Calculated properties

[PBE0] Ge3Si (space group P3m1): computed minimum direct energy gap = 1.516 eV
[PBE0] cubic BaTiO3 (space group Pm-3m): computed minimum direct energy gap = 3.994 eV; vs measured: band gap 3.41 eV (thermal gap from high-temperature equilibrium conductivity (above 600 C), conductivity minimum vs PO2)
[GW (G0W0 from PBE)] ZrTeO4 (space group Cmmm): computed minimum direct energy gap = 2.381 eV
[HSE06@PBE] GaSe, sheet, +3% uniaxial strain in its plane, at right angles to a shortest lattice vector, other dimensions held: computed minimum direct energy gap = 2.310 eV
[GGA-PBEsol] Hf2 S7 Se1 Sn2 (space group P1), ε_biax = +1.5% in the (001) plane, all other strains zero: computed minimum direct energy gap = 0.286 eV
[HSE06@PBE] Ge2SbAlSe5 (space group P3m1), +0.8% biaxial strain in the (0001) plane: computed minimum direct energy gap = 0.812 eV
[GGA-PBE] CdZnTe2 (space group P3m1), -3% uniaxial strain along [11-20]: computed minimum direct energy gap = 0.520 eV
[r²SCAN0] La1 O1 S1 (space group Cmce), uniaxial strain ∥ [100]: +1.5%: computed minimum direct energy gap = 3.991 eV
[HSE06@PBE] Al1 In1 O3 (space group R3c): computed minimum direct energy gap = 4.084 eV
[HSE06@PBE] Ba2 O6 Sn1 Zr1 (space group Fm-3m): computed minimum direct energy gap = 6.131 eV; vs measured: BaZr0.5Sn0.5O3 (alloy, Pm-3m): band gap 4.2 eV (UV-vis diffuse reflectance at room temperature)
[GGA-PBEsol] Cu1 I4 Na3 (space group R-3m): computed minimum direct energy gap = 1.652 eV
[GW (G0W0 from PBE)] Ge1 Si2 Sn1 (space group P-4m2), -3% [001] uniaxial strain, lateral dimensions fixed: computed minimum direct energy gap = 0.488 eV
[HSE06@PBE] Sn2SiGeO8 (space group Pmmm): computed minimum direct energy gap = 2.902 eV
[GGA-PBEsol] Al1 As1 (space group P63mc), at the lattice parameters of AlP: computed minimum direct energy gap = 2.064 eV; vs measured: unstrained Al1 As1 (F-43m): smallest direct gap 3.1 eV
[GW (G0W0 from PBE)] Sn2PbZrO6 (space group Fm-3m): computed minimum direct energy gap = 2.236 eV
[revTPSS] diamond-cubic Ge (space group Fd-3m): computed minimum direct energy gap = 0.355 eV
[PBE0] Mo1 S4 W1 (space group P-6m2), uniaxial strain ∥ [11-20]: +2%: computed minimum direct energy gap = 2.760 eV; vs measured: unstrained Mo0.5W0.5S2 (alloy, P63/mmc): smallest direct gap 1.86 eV (300 K, A exciton transition energy, exciton binding not added)
[GGA-PBEsol] S2 Zr1 (space group P21/c), +1.5% [001] uniaxial strain, lateral dimensions fixed: computed minimum direct energy gap = 0.802 eV
[GGA-PBEsol] Li5 Nb1 O5 (space group C2/m): computed minimum direct energy gap = 3.223 eV
[GW (G0W0 from PBE)] InGaSe2 (space group R3m): computed minimum direct energy gap = 1.109 eV
[GW (G0W0 from PBE)] Mo1 S2 Se2 W1 (space group Pm), -3% biaxial strain parallel to (001) (remark: doubtful): computed minimum direct energy gap = 1.609 eV; vs measured: Mo1 S2 Se2 W1 (alloy, P63/mmc): optical gap 1.74 eV (nanostructure, UV-Vis absorbance)
[revPBE] Cd1 Pb1 S1 Se1 (space group R3m), ε_biax = +2% in the (10-10) plane, all other strains zero: computed minimum direct energy gap = 0.980 eV
[GGA-PBEsol] O8 Si3 Ti1 (space group C222): computed minimum direct energy gap = 3.226 eV
[HSE] anatase-type ZrO2: computed minimum direct energy gap = 5.749 eV; vs measured: ZrO2 (monoclinic, P21/c): smallest direct gap 5.3 eV (electron energy loss spectroscopy)